First-principles data

Compound & Symmetry & expt. & Theory & V/N [A^3/atom] \\
\hline
barium zinc tungstate & Fm3̄m, #225 & volume = 13.37 Å³/atom (diffraction) & GGA-PBEsol & 13.2 \\
ZrSc7Bi4 & I-42m & - & HSE & 24.3 \\
In4PSb3 & P-4m2 & - & PET-OMat-S+D3(BJ) (machine-learned potential) & 32.5 \\
ScInN2 & Cmmm & - & PET-OMAD-S (machine-learned potential) & 11.9 \\